First-principles data

TeO3 (space group R-3c) by rev-vdW-DF2 -> computed E_gap 1.2 eV; vs measured: band gap = 3.25 eV (VF3-type rhombohedral (phase I, beta-TeO3), powder)
monoclinic Zn10Pd3 (space group Cm, No. 8) by r2SCAN, for the best-conducting or the mean polarisation -> lowest plasmon energy for the electric field along the most conductive direction or averaged over directions 13.19 eV
cubic Cs2LiIrC6N6 (space group Fm-3m, No. 225) by r²SCAN -> shear modulus of elasticity 5 GPa, Young's modulus (Y) 15 GPa
rhombohedral IrNd6O12 (space group R-3, No. 148) by Meep, on r2SCAN with the gap of HSE06 -> wire-grid polarizer extinction ratio at 365 nm 10.3 dB, WGP transmission T (λ = 365 nm) 71 %